First-principles data

When SnSi3Ge4 [I-42m] is calculated with DFT (PBE), the density is 4.329 g/cm³, the mean distance to the nearest neighbour is 2.459 Å, the lattice constant a is 5.747 Å and the lattice constant c is 22.92 Å. When fcc cobalt metal is calculated with DFT (PBEsol), the density is 9.368 g/cm³, the mean distance to the nearest neighbour is 2.454 Å, the lattice constant a is 3.470 Å and the mean distance from the Co site to its 12 nearest neighbours is 2.454 Å. Experimentally, it has a density of 8.8 g/cm³ (fcc, 298 K) and a = 3.54 Å (γ, fcc, high-temperature phase). When ZnTe [F-43m] (+1.6% uniaxial strain along [001]) is calculated with DFT (PBE), the density is 5.403 g/cm³, the mean distance to the nearest neighbour is 2.681 Å, the shortest distance from Te to its first shell of neighbours is 2.681 Å, the longest distance from Te to its first shell of neighbours is 2.681 Å and the mean transverse strain is -0.538 %. Experiment gives unstrained ZnTe (F-43m) a density of 5.636 g/cm³ (300 K). We ran DFT (PBE) on BaH2 (barium dihydride) [Pnma, No. 62] and found that its density is 4.161 g/cm³, its mean distance to the nearest neighbour is 2.666 Å, its lattice constant a is 6.822 Å, its lattice constant b is 4.157 Å, its lattice constant c is 7.843 Å and its mean distance from the H site to its first shell of neighbours is 2.727 Å. In the lab, it shows a density of 4.21 g/cm³ (273 K, printed as specific gravity) and a = 6.782, b = 4.16, c = 7.843 Å (orthorhombic cotunnite-type, 298 K, Pnma setting, neutron powder diffraction, on the paper's own axes). When MgZnSe2 [P3m1] (P3m1 order with 12% unlike pairs) is calculated with DFT (PBE), the density is 4.085 g/cm³, the mean distance to the nearest neighbour is 2.520 Å, the lattice constant a is 4.137 Å and the lattice constant c is 27.16 Å. When orthorhombic BaCl2 [Pnma] is calculated with DFT (PBE), the density is 3.787 g/cm³, the mean distance to the nearest neighbour is 3.136 Å, the lattice constant a is 7.966 Å, the lattice constant b is 4.815 Å, the lattice constant c is 9.523 Å and the mean distance from the Cl site to its first shell of neighbours is 3.173 Å. Experiment gives BaCl2 (Pnma) a density of 3.89 g/cm³ (298 K) and a = 7.878, b = 4.731, c = 9.415 Å (diffraction, on the paper's own axes). When NbK3O8 [I-42m, No. 121] is calculated with DFT (PBE), the density is 2.938 g/cm³, the mean distance to the nearest neighbour is 1.851 Å, the lattice constant a is 6.884 Å, the lattice constant c is 8.066 Å and the mean distance from the K site to its first shell of neighbours is 2.984 Å. As measured, NbK3O8 (I-42m) has a = 6.803 Å (powder X-ray diffraction). When SnInAg [Cm, No. 8] is calculated with DFT-LDA, the density is 8.104 g/cm³, the mean distance to the nearest neighbour is 2.812 Å, the lattice constant a is 15.28 Å, the lattice constant b is 4.653 Å, the lattice constant c is 6.521 Å and the β of the conventional cell is 115.1 °. We ran DFT (PBEsol) on NiCoRuGe6 [Imm2, No. 44] and found that its density is 7.827 g/cm³, its mean distance to the nearest neighbour is 2.437 Å, its lattice constant a is 4.006 Å, its lattice constant b is 5.723 Å, its lattice constant c is 12.11 Å and its mean distance from the Ge site to its first shell of neighbours is 2.686 Å. We ran DFT (PBEsol) on Sn8CuPd [C222, No. 21] and found that its density is 7.938 g/cm³, its mean distance to the nearest neighbour is 2.763 Å, its lattice constant a is 6.365 Å, its lattice constant b is 11.55 Å, its lattice constant c is 6.373 Å and its mean distance from the Pd site to its 8 nearest neighbours is 2.788 Å. We ran rev-vdW-DF2 on ZnPbS2 [P3m1, No. 156] and found that its density is 6.007 g/cm³, its mean distance to the nearest neighbour is 2.509 Å, its lattice constant a is 3.856 Å, its lattice constant c is 14.45 Å and its mean distance from the S site to its first shell of neighbours is 2.603 Å. We ran DFT (PBEsol) on PtCoRuSi6 [P3m1, No. 156] and found that its density is 6.730 g/cm³, its mean distance to the nearest neighbour is 2.345 Å, its lattice constant a is 3.867 Å, its lattice constant c is 9.977 Å and its mean distance from the Pt site to its 8 nearest neighbours is 2.487 Å. When AlGaP2 [R3m, No. 160] is calculated with DFT (PBEsol), the density is 3.246 g/cm³, the mean distance to the nearest neighbour is 2.361 Å, the lattice constant a is 3.857 Å, the lattice constant c is 18.90 Å and the mean distance from the Ga site to its 4 nearest neighbours is 2.361 Å. When LiGa [Fd-3m] is calculated with DFT (PBE), the density is 4.091 g/cm³, the mean distance to the nearest neighbour is 2.724 Å, the lattice constant a is 6.291 Å and the mean distance from the Ga site to its 8 nearest neighbours is 2.724 Å. Experimentally, it has a = 6.208 Å (NaTl type (B32)). When cubic strontium cobaltate (ferromagnetic (001) planes stacked antiferromagnetically) is calculated with DFT (PBE), the density is 5.685 g/cm³ and the mean distance to the nearest neighbour is 2.066 Å. As measured, SrCoO3 (perovskite, Pm-3m) has a density of 5.605 g/cm³ (from unit-cell volume). We ran DFT (PBEsol) on TiSi3O8 [P3m1, No. 156] and found that its density is 1.924 g/cm³, its mean distance to the nearest neighbour is 1.628 Å, its lattice constant a is 5.377 Å, its lattice constant c is 8.968 Å and its mean distance from the Ti site to its 4 nearest neighbours is 1.778 Å. We ran DFT (PBEsol) on PTaO4 [Cmmm] and found that its density is 8.082 g/cm³, its mean distance to the nearest neighbour is 1.765 Å, its lattice constant a is 6.480 Å, its lattice constant b is 6.552 Å, its lattice constant c is 2.671 Å and its mean distance from the Ta site to its 6 nearest neighbours is 2.092 Å. When Li3Cd [Fm-3m] is calculated with DFT-LDA, the density is 3.343 g/cm³, the mean distance to the nearest neighbour is 2.780 Å, the lattice constant a is 6.421 Å and the mean distance from the Cd site to its 8 nearest neighbours is 2.780 Å. We ran DFT (PBEsol) on AlGa3N2As2 [P3m1, No. 156] and found that its density is 5.256 g/cm³, its mean distance to the nearest neighbour is 2.088 Å, its lattice constant a is 3.544 Å, its lattice constant c is 12.02 Å and its mean distance from the As site to its 4 nearest neighbours is 2.369 Å. When MgAgAs-type NiErSb is calculated with DFT-LDA, the density is 9.704 g/cm³, the mean distance to the nearest neighbour is 2.683 Å, the lattice constant a is 6.197 Å and the mean distance from the Er site to its 4 nearest neighbours is 2.683 Å. Measurements on NiErSb (F-43m) find a = 6.267 Å (polycrystal, powder X-ray diffraction). When cubic calcium titanium trioxide is calculated with DFT (PBEsol), the density is 3.978 g/cm³, the mean distance to the nearest neighbour is 2.081 Å, the lattice constant a is 3.843 Å and the mean distance from the Ca site to its 12 nearest neighbours is 2.717 Å. Experiment gives it a = 3.81 Å (E2_1 (perovskite type), listed as cubic, diffraction). Experiment gives CaTiO3 (Pnma) a density of 4 g/cm³. We ran DFT (PBEsol) on SnRuPb2O6 [P4/mmm, No. 123] and found that its density is 9.447 g/cm³, its mean distance to the nearest neighbour is 2.150 Å, its lattice constant a is 3.967 Å, its lattice constant c is 8.154 Å and its mean distance from the Ru site to its 6 nearest neighbours is 1.988 Å. When PtSb2 (platinum diantimonide) [P-3m1, No. 164] is calculated with DFT (PBE), the density is 9.916 g/cm³, the mean distance to the nearest neighbour is 2.704 Å and the mean distance from the Sb site to its 3 nearest neighbours is 2.704 Å. Experiment gives PtSb2 (geversite, pyrite type, Pa-3) a density of 10.91 g/cm³. When AgLiCl2 [R-3m, No. 166] is calculated with DFT (PBEsol), the density is 4.182 g/cm³, the mean distance to the nearest neighbour is 2.607 Å, the lattice constant a is 3.719 Å, the lattice constant c is 18.48 Å and the mean distance from the Cl site to its 3 nearest neighbours is 2.569 Å.